Computed values

At the r2SCAN-L level, CsPbSiO$_3$F (P$\bar{6}$m2, No. 187) shows a theoretical lowest direct bandgap of 3.853 eV.
According to AM05, ZnSiO$_3$ (Ibam, No. 72) (remark: doubtful: a label or description may not fit the structure that was computed) has a theoretical lowest direct bandgap of 3.770 eV.
At the rev-vdW-DF2 level, Ag$_2$N$_2$C$_2$SO (Pm, No. 6) shows a theoretical lowest direct bandgap of 2.336 eV.
At the DFT (LDA) level, 2H-AgAlO$_2$ shows a theoretical lowest direct bandgap of 2.587 eV.
According to M06-HF, Pb$_2$SnO$_4$ (I4/mmm, No. 139) (at p = 12 GPa) has a theoretical lowest direct bandgap of 9.280 eV.
According to CAM-B3LYP, ordered Ge$_{0.5}$Sn$_{0.5}$S$_{0.5}$Se$_{0.5}$ (Pmm2, No. 25) has a theoretical lowest direct bandgap of 3.242 eV.
According to WC, In$_6$GaP$_7$ (R3, No. 146) has a theoretical lowest direct bandgap of 0.716 eV.
At the HSE06+D3(BJ) level, MgTe (P$\bar{3}$m1, No. 164) shows a theoretical lowest direct bandgap of 2.445 eV. As measured, MgTe (F-43m) has a band gap of 3.67 eV (2 K).